Calculated properties

PbThTe3 (lead thorium telluride) (Pnma) by r²SCAN+rVV10 => volume 33.6 Å³/atom
Th3N3H2 (R3m) by r²SCAN+rVV10 => volume 15.6 Å³/atom
rubidium tetrafluoroborate (P-43m) by DFT-r2SCAN => volume 16.0 Å³/atom [expt.: RbBF4 (Pnma): volume = 15.61 Å³/atom (diffraction)]
hcp scandium (P63/mmc), spin polarization neglected by DFT-PBE => volume 24.6 Å³/atom [expt.: Sc (P63/mmc): volume = 24.81 Å³/atom (diffraction)]